| formula | space group | case | experimental value | functional | remark | result |
|---|---|---|---|---|---|---|
| PtZn<sub>2</sub>Ge | P6<sub>3</sub>/mmc, hexagonal | (0001) biaxial strain, ε = +3% | - | r²SCAN | - | lattice strain Δd/d<sub>0</sub> of the (0001) planes -1.180 % |
| Mg<sub>7</sub>Zn | P-6m2, hexagonal | -0.5% strain applied along the [1-100] axis | - | HSE06 | doubtful | density of states within about 0.2 eV of the Fermi energy 0.319 states/eV per atom |
| CsRbCu<sub>4</sub>Cl<sub>4</sub>I<sub>2</sub> | Pm, monoclinic | - | - | PBEsol | - | volume per atom 27 A^3/atom |
| CrMn<sub>3</sub>Ni<sub>2</sub> | Amm2, orthorhombic | at 4 GPa | - | r²SCAN | - | density of states within about 0.2 eV of the Fermi energy 1.224 states/eV per atom |
| MoReGaC | P-3m1 | on the lattice of MoMnGaC | - | PBEsol+DMFT | - | computed band-gap energy 0.0 eV |
| Ti<sub>3</sub>Mn<sub>2</sub>Pd | P4/mmm, tetragonal | - | - | MACE-MPA-0 (machine-learned potential) | - | volume per atom 14 A^3/atom |
| PbBF5 | Pmn21 | - | - | rSCAN | doubtful | electron effective mass 1.72 m₀ |
| orthorhombic SnNi<sub>4</sub>Nd | Cmmm | - | - | SevenNet-l3i5 (machine-learned potential) | - | frequency of the lowest Γ-point optical mode (negative values denote imaginary frequencies) 79.08 cm⁻¹ |
| Ge<sub>7</sub>Si | P-4m2, tetragonal | -1% strain applied along the [100] axis | - | HSE03 | - | computed smallest valence-to-conduction band gap at the same k-point 0.956 eV |
| PdPt<sub>4</sub>Ni<sub>3</sub> | I4/mmm, tetragonal | - | - | BEEF-vdW | - | net spin moment 0.5 μB per atom |
| La<sub>2</sub>Cu<sub>2</sub>PbSn | P-6m2, hexagonal | (0001) biaxial strain, ε = +1.6% | - | r²SCAN | - | density of states within about 0.2 eV of the Fermi energy 0.214 states/eV per atom; energy relative to the unstrained structure 5.681 meV per atom; average in-plane stress (tensile positive) 2.278 GPa |
| RuPtNi<sub>4</sub>Si<sub>6</sub> | Pmm2, orthorhombic | - | - | r²SCAN | - | compression modulus 197 GPa |
| zinc-blende cadmium(II) selenide | - | +0.75% strain applied along the [111] axis | CdSe (F-43m): electron mass 0.119 m_e (film, doped, 10.5 nm, 4.2 K, cyclotron resonance) | OFR2 | - | electron effective mass 0.07 m₀ |
| RhCo4Ga5 | P4/mmm | - | - | PBEsol | - | net spin moment 0.1 μB per atom |
| B<sub>6</sub>PBi<sub>3</sub>Sb<sub>2</sub> | P3m1, trigonal | - | - | HSE06 | - | computed band-gap energy 0.6 eV |
| ditantalum boride | I4/mcm, tetragonal | (001) biaxial strain, ε = +1.5% | unstrained Ta2B (I4/mcm): volume 13.56 Å³/atom (diffraction) | PET-OMAD-S (machine-learned potential) | - | volume per atom 14 A^3/atom |
| As8SeS5Te6 | Pm | - | - | r2SCAN+D3(BJ) | - | orientationally averaged effective hole mass (harmonic average) 0.439 m₀ |
| NaLiRaSnS<sub>4</sub> | I-4, tetragonal | - | - | PET-MAD-S 1.6 (machine-learned potential) | - | volume per atom 26 A^3/atom |
| Ca<sub>2</sub>Ni<sub>3</sub>As | R-3m, rhombohedral | - | - | r²SCAN | - | E<sub>f</sub> -0.4 eV/atom |
| FePtNi2Si5 | Imm2 | - | - | SevenNet-l3i5 (machine-learned potential) | without LO-TO splitting | highest-frequency Γ mode without LO–TO splitting 407 cm⁻¹ |
| Ga<sub>2</sub>PAs | Cm, monoclinic | (010) biaxial strain, ε = +2% | - | LDA | - | volume per atom 22 A^3/atom |
| Zr2Se3Te | C2/m | +0.5% uniaxial strain along [010] | - | rev-vdW-DF2 | - | density of states within about 0.4 eV of the Fermi energy 0.230 states/eV per atom; energy relative to the unstrained structure 0.107 meV per atom; σ<sub>uniaxial</sub> (tensile > 0) 0.379 GPa |
| LiAgPb<sub>2</sub>S<sub>3</sub> | Cm, monoclinic | in the NaLiPb<sub>2</sub>S<sub>3</sub> lattice | - | WC | - | electron effective mass 0.38 m₀ |
| BaAgInGa<sub>2</sub> | Imm2, orthorhombic | - | - | SevenNet-l3i5 (machine-learned potential) | - | compression modulus 46 GPa |